Simulation summary

Calculations on CoNi3B2 (Fmm2) (+2% uniaxial strain along [001]) with DFT (PBEsol) yield a lattice constant a of 4.162 Å, a lattice constant b of 6.908 Å, a lattice constant c of 7.105 Å, a density of 8.344 g/cm³, a mean distance to the nearest neighbour of 2.102 Å and a shortest distance from Co to its first shell of neighbours of 2.092 Å.

Experimentally, HAlO2 (Pmn21) has a = 2.83 Å (single crystal, 295 K, single-crystal X-ray diffraction, on the paper's own axes) and a density of 3.533 g/cm³ (δ). Calculations on δ-HAlO2 (Pmn2_1) with DFT (PBE) yield a lattice constant a of 2.862 Å, a lattice constant b of 4.256 Å, a lattice constant c of 4.765 Å, a density of 3.432 g/cm³ and a mean distance to the nearest neighbour of 1.369 Å.

Calculations on Ru2CO (P-6m2) with DFT (PBEsol) yield a lattice constant a of 2.779 Å, a lattice constant c of 11.96 Å, a density of 9.554 g/cm³ and a mean distance to the nearest neighbour of 2.093 Å.

With DFT (PBEsol), we obtain for Pb2Ti2P3F3 (Pmmm) (biaxial ε∥ = -4.5%, (001) plane) a lattice constant a of 3.747 Å, a lattice constant b of 4.729 Å, a lattice constant c of 9.224 Å, a density of 6.706 g/cm³, a mean distance to the nearest neighbour of 2.292 Å and a shortest distance from Pb to its first shell of neighbours of 2.866 Å.

Calculations on Sn7ZnO8 (Cm) (+2% uniaxial strain along [100]) with rev-vdW-DF2 yield a lattice constant a of 5.327 Å, a lattice constant b of 4.446 Å, a lattice constant c of 23.44 Å, a density of 6.159 g/cm³, a mean distance to the nearest neighbour of 2.139 Å and a shortest distance from Sn to its first shell of neighbours of 2.144 Å.

With DFT (PBEsol), we obtain for Na2AgAl3O6 (C2/m) (C2/m-ordered, unlike-pair fraction 67%) a lattice constant a of 4.995 Å, a lattice constant b of 8.651 Å, a lattice constant c of 5.738 Å, a density of 4.632 g/cm³ and a mean distance to the nearest neighbour of 2.053 Å.

With r2SCAN meta-GGA, we obtain for Ta3NbO10 (Pmm2) a lattice constant a of 3.832 Å, a lattice constant b of 7.340 Å, a lattice constant c of 6.202 Å, a density of 7.575 g/cm³, a mean distance to the nearest neighbour of 1.930 Å and a shortest distance from Ta to its first shell of neighbours of 1.918 Å.

With DFT (PBE), we obtain for TiSi2O6 (C222) (ε_[010] = -0.8%, uniaxial) a lattice constant a of 5.184 Å, a lattice constant b of 9.419 Å, a lattice constant c of 5.880 Å, a density of 2.314 g/cm³, a mean distance to the nearest neighbour of 1.649 Å and a shortest distance from Ti to its first shell of neighbours of 1.813 Å.

Calculations on PdSeS (Pca21) (+1.6% biaxial strain in the (001) plane) with rev-vdW-DF2 yield a lattice constant a of 5.864 Å, a lattice constant b of 5.767 Å, a density of 6.058 g/cm³, a mean distance to the nearest neighbour of 2.307 Å, a shortest distance from Se to its first shell of neighbours of 2.269 Å and a longest distance from Se to its first shell of neighbours of 2.497 Å.

With DFT (PBEsol), we obtain for Cs5Cl3Br2 (Cmmm) (+2% uniaxial strain along [010]) a lattice constant a of 5.831 Å, a lattice constant b of 29.85 Å, a lattice constant c of 4.137 Å, a density of 4.293 g/cm³, a mean distance to the nearest neighbour of 3.566 Å and a shortest distance from Cl to its first shell of neighbours of 3.552 Å.

Calculations on Zr4Al2CN (P-3m1) (ε_[11-20] = -4.5%, uniaxial) with DFT (PBEsol) yield a lattice constant a of 3.243 Å, a lattice constant c of 14.57 Å, a density of 5.720 g/cm³, a mean distance to the nearest neighbour of 2.417 Å, a shortest distance from Al to its first shell of neighbours of 2.976 Å and a longest distance from Al to its first shell of neighbours of 3.243 Å.

With DFT (PBE), we obtain for La2MnCoGa2 (P4/nmm) a lattice constant a of 4.266 Å and a lattice constant c of 14.56 Å.